Calculated properties

compound, space group, system, theory, average volume per atom [Å³ per atom], expt.
Mg4La2AuAg, Amm2, -, PET-MAD-S 1.6 (machine-learned potential), 24.7, -
CdZn4Se4Te, R3m, -, PET-OMat-S (machine-learned potential), 25.9, -
AlB2-type magnesium diboride, -, -, SCAN, 9.5, volume 9.68 Å³/atom (diffraction)
SnGeSc4Se8, R3m, -, HSE06, 26.7, -
LiAl2, Fm-3m, -, PBEsol, 17.6, -
CH7N7O4, Pc, at 2 GPa, rVV10, 8.3, "CH7N7O4 (Pc) at ambient pressure: volume 9.59 Å³/atom (293 K, diffraction)"
SrPbCu4O6, C2/m, "ε_[100] = -3%, uniaxial", PBEsol, 13.2, -
chalcopyrite silver aluminium selenide, I-42d, "ε_[001] = +0.5%, uniaxial", PBEsol, 24.1, unstrained AgAlSe2 (I-42d): volume 23.83 Å³/atom (diffraction)
LaAu2Hg2, I4/mmm, -, AM05, 22.3, -
MgZn3S3Se, Cm, -, r²SCAN, 21.0, -
YCoZn4, F-43m, -, PET-MAD-S 1.6 (machine-learned potential), 15.3, -
HfZrSe2Te2, P-3m1, +1% equibiaxial strain in (0001), rev-vdW-DF2, 27.9, -
PbZn7O8, P3m1, +1.5% equibiaxial strain in (0001), r²SCAN, 13.0, -
In4NPAs2, P3m1, at 2 GPa, r²SCAN, 23.7, -
La6Al2NO, Fm-3m, -3% biaxial strain in the (110) plane, r²SCAN, 24.9, -
Sc2Pd3Ag, P4mm, -2% equibiaxial strain in (001), PBEsol, 16.5, -
Mg3BN3 (magnesium boron nitride), P4/mmm, +1% equibiaxial strain in (001), PBEsol, 10.8, unstrained Mg3BN3 (P63/mmc): volume 12.46 Å³/atom (diffraction)
InB2N3, P63/m, -, r2SCAN+rVV10, 11.0, -
SO2 (sulphur dioxide), Aea2, at 3 GPa, rev-vdW-DF2, 14.6, "SO2 (Aea2) at ambient pressure: volume 18.45 Å³/atom (143 K, diffraction)"
antiperovskite Ca3SnO, Pm-3m, +0.75% uniaxial strain along [111], PBEsol, 21.9, unstrained Ca3SnO (Pm-3m): volume 22.59 Å³/atom (diffraction)
ferrocene (C10H10Fe), P21/c, at 4 GPa, PET-OMAD-S+D3(BJ) (machine-learned potential), 7.2, -
BaPd2As2, C2/m, at 3 GPa, optPBE-vdW, 21.2, -
Y4C3, I-43d, at 1.5 GPa, r²SCAN, 17.2, -
SrK6F8, R-3, -, PBEsol, 18.8, -